Ag2In [Cmcm] was studied in r²SCAN, where its volume equals 18.9 Å³/atom.

barium bromide (BaBr2) [Amm2] was studied in r²SCAN+rVV10, where its volume equals 33.5 Å³/atom. Experiment gives BaBr2 (Pnma) a volume of 33.90 Å³/atom (diffraction).